{"formula": "Pb₃Zn₄Se₃Te₄", "sg": "R3m", "xc": "PET-MAD-S 1.6 (machine-learned potential)", "volume per atom [Å3/atom]": 32.0}
{"formula": "Co5Si3", "sg": "Cmmm", "xc": "LDA", "density of states within about 0.2 eV of the Fermi energy [states/eV per atom]": 0.623, "largest single-site spin moment (m_max) [μ_B]": 0.000}
{"formula": "C16H22N2O4S", "sg": "P1", "xc": "PBEsol+D3", "calculated lowest direct bandgap [eV]": 1.893}
{"formula": "AlRbAsH", "sg": "P6₃mc", "case": "fixed RbAlPH cell", "xc": "r²SCAN", "Debye temperature from elastic wave velocities [K]": 325.6}
{"formula": "intermetallic MgYCu₂", "sg": "Fm3̄m", "xc": "PBEsol", "formation enthalpy [eV/atom]": -0.18}
{"formula": "manganese iron silicide (MnFe₂Si)", "sg": "Pm3̄m", "xc": "r²SCAN", "remark": "not the ground state", "volume per atom [Å3/atom]": 10.8, "lab value": "MnFe2Si (Fm-3m): volume 10.92 Å³/atom (diffraction)"}
{"formula": "intermetallic Ba₂Zn₇Sn", "sg": "P4̄m2", "xc": "BLYP", "remark": "doubtful: it includes the strain energy of another functional's geometry", "formation enthalpy [eV/atom]": -0.27}
{"formula": "intermetallic Nb₄Co₃Ni₃Ti₂", "sg": "Pm", "xc": "PET-OMat-S (machine-learned potential)", "K_0 [GPa]": 177}